Calculated properties

Calculations on anti-CdI2-type dititanium oxide (P-3m1) with LDA yield a density of states within about 0.4 eV of the Fermi level of 0.429 states/eV per atom. With r2SCAN+D3(BJ)-ATM+SOC, we obtain for In<sub>4</sub>Al<sub>3</sub>N<sub>7</sub> (R3m) a calculated smallest direct gap of 0.776 eV. Calculations on chromium(III) selenide (R-3c) with PBEsol (remark: without LO-TO splitting) yield a top optical phonon of 275 cm⁻¹. With PBEsol, we obtain for Lu<sub>2</sub>AsTe (R-3m) a volume of 24 Å³ per atom. With MACE-MPA-0+D3(BJ) (machine-learned potential), we obtain for SrSbNO<sub>2</sub> (Ima2) an energy of formation of -1.6 eV per atom. Calculations on LaRhF6 (R-3) with r2SCAN0 yield a calculated smallest direct gap of 5.737 eV. Experimentally, unstrained SnO2 (P42/mnm) has a band gap of 3.6 eV (300 K, optical). Calculations on rutile tin dioxide (+1.2% shear strain between [001] and [110]) with HSE06 yield a calculated smallest direct gap of 2.925 eV, an energy relative to the unstrained cell of 0.548 meV/atom and a shear stress of 1.217 GPa. With r²SCAN, we obtain for MnFe<sub>2</sub>Co<sub>3</sub> (P4/mmm) (+1.2% biaxial strain in the (110) plane) a net moment of 2.3 μB per atom. With GFN1-xTB (tight binding), we obtain for GaAl<sub>4</sub>As<sub>4</sub>Bi (I-4m2) a volume of 25 Å³ per atom. Calculations on BaYPt<sub>2</sub> (Amm2) with WC yield a density of states within about 0.2 eV of the Fermi level of 0.473 states/eV per atom and a mean Fermi velocity of 4.834 10⁵ m/s. With PET-MAD-S 1.6 (machine-learned potential), we obtain for CdMg<sub>4</sub>S<sub>2</sub>Se<sub>3</sub> (Imm2) a volume of 25 Å³ per atom. With PBEsol, we obtain for SnSi5C6 (P31m) a lowest optical phonon at the zone centre (negative if imaginary) of 187.1 cm⁻¹, a mean electronic relative permittivity of 7.686, a mean lattice thermal conductivity at 300 K of 147.1 W/(m K), a lattice thermal conductivity across the c axis at 300 K of 143.3 W/(m K), a lattice thermal conductivity along the c axis at 300 K of 154.8 W/(m K) and a mean lattice thermal conductivity at 300 K with a single isotope of each element of 166.6 W/(m K). With r²SCAN, we obtain for Sc3As2S (P-3m1) (+1.2% biaxial strain in the (0001) plane) a calculated band gap of 0.0 eV. Calculations on MgHgZn<sub>2</sub>Te<sub>4</sub> (I-42m) with PET-OMat-S+D3(BJ) (machine-learned potential) yield a shear modulus (Hill average) of 16.73 GPa, a Young's modulus (Hill average) of 44.41 GPa, an elastic constant C11 of 54.62 GPa, an elastic constant C12 of 36.00 GPa, an elastic constant C13 of 36.22 GPa and an elastic constant C33 of 59.78 GPa. With PBEsol+D3(BJ)-ATM, we obtain for ordered K<sub>2</sub>Te<sub>0.5</sub>Se<sub>0.5</sub> (P4/mmm) (on the lattice of Rb4TeSe) (remark: without LO-TO splitting) a top optical phonon of 137 cm⁻¹. Calculations on Mg<sub>2</sub>HgSSe<sub>2</sub> (P3m1) with PBEsol yield a bulk modulus of 51 GPa.